Calculated properties

According to r²SCAN+D3(BJ), Zr2I4BrCl (#6) has a mean atomic volume of 36.4 Å³/atom.
According to HISS, RhPt3 (Pm-3m) (-1.2% biaxial strain in the (001) plane) has a mean atomic volume of 14.5 Å³/atom.
According to PBEsol, CoFe (Pmma) (remark: not the ground state) has a mean atomic volume of 9.9 Å³/atom. In the lab, CoFe (Pm-3m) shows a volume of 11.66 Å³/atom (diffraction).
According to r2SCAN, Na2TeF6 (P312) has a mean atomic volume of 14.8 Å³/atom.
According to HSE06, cadmium diarsenide (CdAs2) (#98) has a mean atomic volume of 25.5 Å³/atom.
According to r2SCAN, In3BSb4 (#166) (under an applied pressure of 6 GPa) (remark: doubtful: it relaxed to a cell whose proportions differ from the given one's by over 8%) has a mean atomic volume of 23.0 Å³/atom.
At the SevenNet-0 (machine-learned potential) level, Mn2NiAl2B2 (Cmmm) (remark: doubtful: it relaxed to a cell whose proportions differ from the given one's by over 8%) shows a mean atomic volume of 10.0 Å³/atom.
At the PBEsol level, Rh8HfMg3 (#156) shows a mean atomic volume of 15.6 Å³/atom.
According to OFR2, AuIrHf (#63) has a mean atomic volume of 17.3 Å³/atom.
At the PET-OMat-S (machine-learned potential) level, Cu6ScLaCa (#191) shows a mean atomic volume of 18.6 Å³/atom.
According to r²SCAN+D3(BJ), C2Cl16Si6 (#2) (under an applied pressure of 4.5 GPa) has a mean atomic volume of 20.3 Å³/atom.
At the rVV10 level, Si5H10N2Te2 (#15) (under an applied pressure of 6 GPa) shows a mean atomic volume of 12.1 Å³/atom.
At the PBEsol level, Cr2MoC (#63) shows a mean atomic volume of 10.3 Å³/atom.
According to MACE-MPA-0 (machine-learned potential), Sn9Si7 (P3m1) (at 6 GPa) has a mean atomic volume of 26.1 Å³/atom.
According to r²SCAN+rVV10, PbScSe3 (#36) has a mean atomic volume of 26.9 Å³/atom.
At the r2SCAN level, MnZrO3 (R3c) (-0.75% biaxial strain in the (0001) plane) shows a mean atomic volume of 12.1 Å³/atom.
At the PET-OMat-S (machine-learned potential) level, Mo2VSiN2 (#99) shows a mean atomic volume of 11.4 Å³/atom.
At the SevenNet-0 (machine-learned potential) level, CaIrGaSn (Cmc21) (at 0.5 GPa) shows a mean atomic volume of 20.9 Å³/atom.
At the PBEsol level, Ta8Ge (I4/mmm) shows a mean atomic volume of 17.4 Å³/atom.
According to HSE06, Mg2Zn3Te5 (Imm2) has a mean atomic volume of 30.8 Å³/atom.
According to LDA, tantalum monoarsenide (TaAs) (#194) has a mean atomic volume of 20.9 Å³/atom.
According to r2SCAN, Al2Co3Si (#164) has a mean atomic volume of 11.1 Å³/atom.
According to LDA, IrRuO4 (#31) has a mean atomic volume of 10.2 Å³/atom.
At the MACE-MPA-0 (machine-learned potential) level, Sc3Ti5N8 (R-3m) (-1% uniaxial strain along [1-100]) shows a mean atomic volume of 10.2 Å³/atom.